Lattice constant c: calculated and measured

ZrSiTe (P4/nmm): calculated: PBE 10.09 Å; PBEsol 9.124 Å; r²SCAN+D3(BJ) 9.985 Å; PBE+D3(BJ) 8.998 Å | lab: 9.499 Å (diffraction); 9.496 Å (tetragonal, single crystal)
Cs2TcF6 (P-3m1): calculated: r2SCAN 4.953 Å | lab: 4.98 Å (200 K, diffraction)
CeCuSb2 (P4/nmm): calculated: PBEsol 9.617 Å | lab: 10.233 Å (tetragonal ZrCuSi2-type, single crystal)
CaZn11 (I41/amd): calculated: r2SCAN 6.738 Å | lab: 6.83 Å (quoted from Pearson's crystal database)
Ag2NiO2 (R-3m): calculated: PBE 25.15 Å; PBEsol 24.8 Å | lab: 24.031 Å (diffraction); 24.092 Å (diffraction)
MgLa2Pd2 (P4/mbm): calculated: r2SCAN 4.022 Å | lab: 4.075 Å (Mo2FeB2 type)
BaZnGe (P63/mmc): calculated: r2SCAN 9.781 Å; PBEsol 9.64 Å | lab: 9.62 Å (XRD)
Sm3MnGaS7 (P63): calculated: PBE 6.163 Å | lab: 6.07 Å
Hg3AsSe4I (P63mc): calculated: PBEsol 9.902 Å; PBE+D3(BJ) 9.756 Å | lab: 9.968 Å (hexagonal)
CuSnF6 (R-3): calculated: PBE 13.99 Å; PBEsol 13.86 Å | lab: 13.82 Å (LiSbF6 type)
Cs2PdC2 (P-3m1): calculated: LDA 5.203 Å; PBE 5.307 Å; PBEsol 5.243 Å; HSE06 5.295 Å; r2SCAN 5.275 Å | lab: 5.298 Å (diffraction)
ThCr2Si2-type SmIr2Si2: calculated: PBEsol 10.09 Å | lab: 10.018 Å (low-temperature phase, ThCr2Si2 type, 300 K, powder XRD)
BaAlBO3F2 (P-62c): calculated: HSE06 9.481 Å; PBEsol 9.299 Å; r2SCAN 9.346 Å | lab: 9.403 Å (single crystal, 296 K, single-crystal X-ray diffraction)
NaZnBi (P4/nmm): calculated: r2SCAN 7.517 Å | lab: 7.597 Å (single crystal, single-crystal X-ray diffraction)
MnAs (P63/mmc): calculated: PBEsol 5.351 Å | lab: 5.699 Å (NiAs type, powder X-ray diffraction); 5.69 Å (NiAs type); 5.691 Å (NiAs type, 293 K); 5.7 Å (NiAs type)
alpha-Dy: calculated: LDA 5.455 Å; PBE 5.631 Å; PBEsol 5.533 Å; rev-vdW-DF2 5.561 Å; AM05 5.55 Å; r2SCAN 5.759 Å; vdW-DF-cx 5.529 Å; SCAN 5.567 Å | lab: 5.659 Å (hcp, 293 K); 5.646 Å (hcp); 5.651 Å (hcp)